* Cd$_{4}$SeTe$_{3}$ (Pmm2), -4.5% biaxial strain in the (100) plane: DFT-r2SCAN atomic volume 32.0 Å^3/atom
* Pd3Ag3Sn2 (Pmm2), -2.4% biaxial strain in the (100) plane: DFT-PBEsol atomic volume 16.3 Å^3/atom
* TaW4 (C2/m), -1.2% biaxial strain in the (001) plane: EAM (force field) atomic volume 16.0 Å^3/atom
* LaO$_{6}$SrTlW (F$\bar{4}$3m): DFT-PBE atomic volume 16.1 Å^3/atom
* high tridymite (silicon(IV) oxide): rigid-ion Morse (force field) atomic volume 17.0 Å^3/atom; vs lab value: volume 15.23 Å³/atom (diffraction)
* AlCCrMo (P6$_{3}$mc): MACE-MPA-0 (machine-learned potential) atomic volume 12.2 Å^3/atom
* NbSi$_{4}$W (P4/mmm): optB86b-vdW atomic volume 14.1 Å^3/atom
* KTl2NiF6 (C2/m): PBE+U atomic volume 18.4 Å^3/atom
* PdPtSi (F$\bar{4}$3m): BLYP atomic volume 16.6 Å^3/atom
* Cu3Au-type Ag$_{3}$Au: WC atomic volume 16.8 Å^3/atom
* Bi2O2Te (I4/mmm): WC atomic volume 19.9 Å^3/atom
* beta-Si3N4 (P63/m), +2% biaxial strain in the (11-20) plane: DFT-PBEsol atomic volume 10.7 Å^3/atom; vs lab value: unstrained Si3N4 (P63/m): volume 10.42 Å³/atom (diffraction)